First-principles data

Formula, Symmetry, Case, Method, E_f [eV/atom], lab value
HfMo2, Fd-3m, -, optB88-vdW, -0.16, "formation enthalpy = -19.2 kJ/mol, or -0.06633 eV/atom (powder, high-temperature direct synthesis calorimetry)"
zero-dimensional perovskite Cs4PbBr6, -, -, RPBE, -1.60, -
LaCu2, P6/mmm, -, PBE+D3, -0.14, -
L12 Fe3Pt, Pm-3m, using the r²SCAN-relaxed structure, RPA, -0.24, -